Calculated properties

When Ba3TeO6 (R-3) is calculated with r²SCANh, the calculated minimum direct energy gap is 5.42 eV, the calculated Eg (with SOC) is 5.19 eV, the ρ_calc is 6.22 g/cc and the decomposition energy ΔEd (compound minus competing phases) is 17 meV atom⁻¹. We ran r²SCAN+rVV10 on Ta6Nb5(51-1) (C2/m) and found that its work function is 4.82 eV. We ran r²SCAN+rVV10 on CaBe2N2 (I4/mcm) and found that its atomic volume is 10.4 Å³ per atom. In experiments on it, the volume is 10.64 Å³/atom (diffraction). We ran r²SCAN, from the optical spectrum on PaZrTc2 (Fm-3m) and found that its intraband plasma frequency is 5.51 eV. We ran DFT-HSE06 on KAuSe2 (P4/mbm) and found that its calculated electronic band gap is 1.66 eV. When Ti3BiTe (P4/nmm) (wavelength: 633, thickness: 10) is calculated with DFT-r2SCAN, the b* is 3, the chroma is 3, the flat-surface absorptance averaged over the solar spectrum is 51 %, the T_vis (daylight, 10 nm thick film) is 29 %, the hyperbolic bandwidth is 0.00 eV and the polarised reflectance contrast ΔR at 633 nm is 17 points. When Y4P3 (R-3m) is calculated with DFT-r2SCAN, the formation energy is -1.59 eV atom⁻¹. We ran DD-RSH-CAM with spin-orbit coupling on AlSb and found that its calculated DD-RSH-CAM minimum direct gap minus fundamental gap is 0.53 eV.